Formula; Symmetry; System; experimental value; Functional; Remark; Result
Sn2Ge5Si; P3m1, #156; [0001] axis strained by +3%, remaining dimensions unchanged; -; AM05; -; "energy relative to the unstrained cell 8.989 meV/atom; uniaxial stress, positive in tension 3.568 GPa"
intermetallic WMo2; Cmmm, #65; -; -; HSE; -; density of states within about 0.2 eV of the Fermi level 0.400 states/eV per atom
Zr3Ti6CN2; C2/m, #12; -; -; r²SCAN; -; "lattice constant a 7.710 Å; lattice constant b 8.572 Å; lattice constant c 5.600 Å; density 5.406 g/cm³; mean distance to the nearest neighbour 2.127 Å; β of the conventional cell 94.12 °"
SrIn2O4; Pnma; +2.4% uniaxial strain along [001]; unstrained SrIn2O4 (orthorhombic, Pnma): band gap = 3.67 eV (powder, diffuse reflectance); DD-r2SCANH; -; computed band gap 4.5 eV
Ga4BAs5; I-4m2, #119; -; -; GGA-PBEsol; -; computed band gap 0.4 eV
cesium trifluoride; R-3m, #166; -; -; TASK; doubtful; electron effective mass 1.59 electron masses
intermetallic V3Mo2; R-3m, #166; external pressure of 12 GPa; -; HSE; -; lowest optical phonon at the zone centre (negative if imaginary) 221.5 cm⁻¹
Sc4Ru; I4/m; -; -; r2SCAN+SOC; -; computed band gap 0.0 eV